Simulation summary

Ag$_{2}$GeSSe$_{2}$ (space group Cmc2$_{1}$) was studied in PET-OMAD-S (machine-learned potential), where its cell volume per atom equals 23.5 Å3/atom.

Within MACE-MPA-0 (machine-learned potential), Au$_{2}$Ti (space group P6/mmm) is found to have a formation energy per atom of -0.28 eV atom⁻¹.

Within hybrid DFT (HSE06), Fe$_{2}$Hf (space group Fd$\bar{3}$m) is found to have a calculated bandgap energy of 0.00 eV.

MnCo (space group P3m1) (biaxial ε$_{∥}$ = -2.4%, (10$\bar{1}$0) plane) was studied in MEAM (force field), where its elastic strain energy equals 11.36 meV/atom and its avg. in-plane stress (+ = tension) equals -6.714 GPa.

Al$_{3}$Ga$_{4}$SbAs$_{6}$ (space group R3m) was studied in SG4, where its formation energy per atom equals -0.25 eV atom⁻¹.

LuSbO$_{4}$ (space group I4$_{1}$/amd) was studied in PBEsol+U, where its cell volume per atom equals 14.2 Å3/atom.

Cu$_{2}$Ru$_{3}$ (space group R$\bar{3}$m) was studied in DFT-PBEsol, where its cell volume per atom equals 12.8 Å3/atom.

In the lab, unstrained Ni (Fm-3m) shows a band gap of 0 eV (a metal, no gap). Within DFT-PBEsol, Ni (space group Fm-3m) (+1% biaxial strain in the (110) plane) is found to have a calculated bandgap energy of 0.00 eV.

Within DFT (r2SCAN), Zn$_{5}$Mg$_{2}$O$_{7}$ (space group Imm2) (ordered Imm2 structure with 29% unlike-atom pairs) is found to have a hole eff. mass (directional harmonic avg.) of 0.787 mₑ.

Cr (space group Im-3m) was studied in r2SCAN-L, where its DOS near E$_{F}$ (about ±0.2 eV) equals 0.683 states/eV per atom and its average v$_{F}$ equals 5.308 10⁵ m/s.

1T-ZrSe2 (space group P-3m1) (at 0.5 GPa) was studied in r2SCAN+rVV10, where its cell volume per atom equals 25.3 Å3/atom.

As measured, CH3N3O2S (P-1) at ambient pressure has a volume of 11.45 Å³/atom (120 K, diffraction). Within r2SCAN+D3(BJ), CH$_{3}$N$_{3}$O$_{2}$S (space group P$\bar{1}$) (under 1 GPa pressure) is found to have a cell volume per atom of 10.4 Å3/atom.

Within DFT-PBEsol, ordered In$_{0.6}$Ga$_{0.4}$As (space group C2) is found to have a cell volume per atom of 25.9 Å3/atom.

Mg4GaPb5 (space group P4/mmm) was studied in SevenNet-0 (machine-learned potential), where its G$_{Hill}$ equals 3.95 GPa, its VRH Young's modulus equals 11.46 GPa, its elastic stiffness coefficient c$_{11}$ equals 43.33 GPa, its elastic stiffness coefficient c$_{12}$ equals 37.09 GPa, its elastic stiffness coefficient c$_{13}$ equals 38.31 GPa and its elastic stiffness coefficient c$_{33}$ equals 40.94 GPa.

Within hybrid DFT (HSE06), Hg$_{2}$MgSTe$_{2}$ (space group Cm) (under 0.5 GPa pressure) is found to have a calculated bandgap energy of 0.87 eV.

Ag$_{2}$S$_{3}$ (space group R$\bar{3}$m) was studied in SOGGA, where its DOS near E$_{F}$ (about ±0.2 eV) equals 0.466 states/eV per atom.

PdGe$_{2}$ (space group Cmce) was studied in vdW-DF2, where its DOS near E$_{F}$ (about ±0.4 eV) equals 0.351 states/eV per atom.

In$_{3}$Zr$_{5}$ (space group Cmmm) was studied in hybrid DFT (HSE06), where its formation energy per atom equals -0.29 eV atom⁻¹.

Cu$_{2}$PdCo$_{2}$ (space group C2/m) was studied in DFT-PBEsol, where its crystal density equals 9.976 g/cm³, its mean NN distance equals 2.467 angstrom, its cell parameter a equals 8.371 angstrom, its b lattice parameter equals 2.568 angstrom, its lattice parameter c equals 6.264 angstrom and its lattice parameter β (conventional cell) equals 119.7 °.

CrLaC$_{2}$ (space group Amm2) (under 2 GPa pressure) was studied in PBEsol+SOC (remark: doubtful: the average over energy may be far from the value at the Fermi level itself, and can even change the other way), where its DOS near E$_{F}$ (about ±0.2 eV) equals 0.386 states/eV per atom.

YLaO$_{3}$ (space group R$\bar{3}$) (biaxial ε$_{∥}$ = +0.75%, (11$\bar{2}$0) plane) was studied in DFT-PBEsol, where its elastic strain energy equals 0.919 meV/atom and its avg. in-plane stress (+ = tension) equals 1.236 GPa.

Experiment gives Fe2CsSb2 (I4/mmm) a volume of 24.62 Å³/atom (diffraction). Within PET-OMat-S (machine-learned potential), Fe$_{2}$CsSb$_{2}$ (space group I4/mmm) (remark: doubtful: it relaxed to a cell whose proportions differ from the given one's by over 8%) is found to have a cell volume per atom of 26.3 Å3/atom.

Al$_{6}$MoTi (space group Cmme) (under 8 GPa pressure) was studied in optPBE-vdW, where its DOS near E$_{F}$ (about ±0.4 eV) equals 0.285 states/eV per atom.

AlRh$_{2}$Mn$_{2}$Ti$_{2}$Ge (space group P$\bar{4}$m2) was studied in PET-OMat-S (machine-learned potential) (remark: without LO-TO splitting), where its highest phonon wavenumber at q = 0 (without LO–TO splitting) equals 361 cm-1.